First-principles data

HSE06@PBE predicts that a freestanding sheet of tungsten disulfide (P6_3/mmc) (3 layers) has an ionization energy of 5.3 eV. Measurements on WS2 (R3m) find an ionisation energy of 5.74 eV (film, 1 layer).
SCAN gives the (11-20) surface of Mg2CdZnO4 (P3m1) (5.1 Å film) an ionization energy of 5.8 eV.
PBE gives the (100) surface of Cd3Se2S (Imm2) (8.6 Å film) an ionization energy of 5.8 eV.
SCAN predicts that the (11-20) face of GaAl4P4As (R3m) (3.9 Å film) has an ionization energy of 6.2 eV.
rSCAN predicts that the (10-10) face of WZ aluminum arsenide (10.4 Å film) has an ionization energy of 5.6 eV. In experiments on AlAs (F-43m), the ionisation energy is 6 eV.
PBEsol gives the (100) face of trirutile zinc antimonate (4.7 Å film) an ionization energy of 7.8 eV.
LDA gives the (11-20) surface of CaAlAs (P3m1) (9.9 Å film) an ionization energy of 3.6 eV.
LDA predicts that a (110)-cut slab of lead sulfide (about 8 Å thick, with Sn for the outermost Pb) has an ionization energy of 5.2 eV.
LAK gives a freestanding sheet of scandium(III) telluride (R-3m) (2 layers) an ionization energy of 5.4 eV.
PBE gives the (100) surface of SrAgSeF (P4/nmm) (4.2 Å film) an ionization energy of 4.4 eV.
r2SCAN+rVV10 predicts that a freestanding sheet of 2H-lead iodide (4 layers) has an ionization energy of 6.4 eV.
r2SCAN+D3(BJ) gives a freestanding sheet of Hf2TiSe6 (C2/m) (1 layer) an ionization energy of 5.7 eV.
PBE predicts that the (001) surface of MnWO4 (P2/c) (5.0 Å film) has an ionization energy of 5.8 eV.
r2SCAN predicts that the (10-10) surface of wurtzite MgSe (P63mc) (14.6 Å film) has an ionization energy of 6.5 eV.
PBE+D3(BJ) gives a freestanding sheet of BiSbSTe2 (R3m) (3 layers) (remark: doubtful) an ionization energy of 5.6 eV.
r2SCAN predicts that the (11-20) face of 9R-zinc sulfide (7.7 Å film) has an ionization energy of 6.5 eV. In the lab, ZnS (phase not stated) shows an ionisation energy of 7.5 eV (photothreshold).
PBE predicts that the (100) face of ZrOSe (P4/nmm) (9.1 Å film) has an ionization energy of 5.2 eV.
PBEsol predicts that the (010) face of delta-zinc chloride (7.8 Å film) has an ionization energy of 7.5 eV.
PBE predicts that the (11-20) face of Al2PAs (R3m) (6.0 Å film) has an ionization energy of 5.4 eV.
LDA predicts that the (11-20) face of Mg2PCl (P-6m2) (13.4 Å film) has an ionization energy of 5.2 eV.
RPBE gives the (110) face of antifluorite magnesium silicide (4.5 Å film) an ionization energy of 3.7 eV.
PBE predicts that the (11-20) surface of CdMgSSe (P3m1) (6.3 Å film) has an ionization energy of 6.2 eV.
HSE06@PBE gives a freestanding sheet of β-gallium selenide (3 layers) an ionization energy of 5.7 eV. In experiments on GaSe (P-6m2), the ionisation energy is 5.4 eV (ultraviolet photoemission in ultrahigh vacuum).
r2SCAN gives the (010) face of In2Ga3P5 (Cm) (6.0 Å film) an ionization energy of 5.5 eV.
rev-vdW-DF2 predicts that a freestanding sheet of In3Se2S (Cm) (2 layers) has an ionization energy of 5.8 eV.
PBE gives a (100)-cut slab of zirconia (about 10 Å thick) an ionization energy of 7.3 eV.
RPBE gives the (100) face of RuSeTe (Pmn2_1) (7.9 Å film) an ionization energy of 4.5 eV.
r2SCAN+D4 predicts that a freestanding sheet of Al2SeS (P6_3mc) (1 layer) has an ionization energy of 6.3 eV.
HSE06@PBE gives the (110) surface of AlSb (F-43m) (17.4 Å film) an ionization energy of 5.1 eV. Experimentally, it has an ionisation energy of 5.22 eV ((110) face).
r2SCAN+D3(BJ) predicts that a freestanding sheet of SnSSe (Cm) (1 layer) (remark: doubtful) has an ionization energy of 6.4 eV.
r2SCAN+rVV10 predicts that a freestanding sheet of copper(I) iodide (P3m1) (4 layers) (remark: doubtful) has an ionization energy of 5.0 eV. Measurements on CuI (F-43m) find an ionisation energy of 5.2 eV.
r2SCAN+D3(BJ)-ATM predicts that a freestanding sheet of NbMoReS6 (Cm) (3 layers) (remark: doubtful) has an ionization energy of 5.4 eV.